{"formula": "EuTe", "sg": "F-43m", "xc": "PBEsol", "energy to promote an f electron to empty band states (Hubbard-I limit) [eV]": 2.2}
{"formula": "Bi2CuO2Br3", "sg": "Cmcm", "xc": "vdW-DF3-opt2", "E_f [eV per atom]": -1.0}
{"formula": "Sr2CoO3Br", "sg": "P4/nmm, No. 129", "xc": "PBE", "E_f [eV per atom]": -2.0}
{"formula": "Na2NbF6", "sg": "P42/mnm, No. 136", "xc": "r2SCAN", "maximum magnetic moment on an individual atom [μ_B]": 0.47, "saturation magnetic polarisation J_s [T]": 0.09, "ferromagnetic stabilization energy relative to the lowest competing magnetic order [meV per magnetic atom]": 0.0}
{"formula": "HfAs2O6F2", "sg": "P-3, No. 147", "xc": "r2SCAN", "cell volume per atom [Å³/atom]": 16}
{"formula": "CIPSe (CuInP2Se6)", "sg": "P-31c, No. 163", "xc": "r2SCAN", "calculated VBM–CBM gap [eV]": 0.6}
{"formula": "BaZn2(BO3)2", "sg": "P212121, No. 19", "xc": "r2SCAN", "cell volume per atom [Å³/atom]": 13, "observed": "volume = 12.63 Å³/atom (diffraction)"}
{"formula": "Hg3Te2Br2", "sg": "R32, No. 155", "xc": "optB86b-vdW", "density [g/cm3]": 7.33, "energy relative to the most stable decomposition products [meV/atom]": 34, "observed": "Hg3Te2Br2 (phase not stated): density = 7.28 g/cm³ (powder)"}